Computed values

Q: What does r2SCAN meta-GGA give for Mg₂Cd₂Zn₂Se₃S₃ [#1]?
A: The me* is 0.18 m_e.

Q: What does WC give for Rb₂TeSOF₄ [#8] (remark: doubtful: it includes the strain energy of another functional's geometry)?
A: The ΔHf is -1.87 eV/atom.

Task: estimate the r2SCAN meta-GGA result for YLu₂TaO₇ [#63].
Answer: total (electronic + ionic) dielectric constant 54.0

Experiment gives ZnSe (F-43m) a volume of 22.55 Å³/atom (diffraction).
Q: What does r2SCAN meta-GGA give for ZnSe (zinc selenide)?
A: The mean atomic volume is 22.7 Å^3/atom.